Calculated properties

r²SCAN gives NbPt3 [Pmmn] a volume of 15.7 Å³/atom. Experiment gives NbPt3 (P21/m) a volume of 15.35 Å³/atom (diffraction). r²SCAN gives Ga3B3As4Sb2 [P3m1] (-3.6% biaxial strain in the (0001) plane, other dimensions held) a theoretical band gap of 0.00 eV.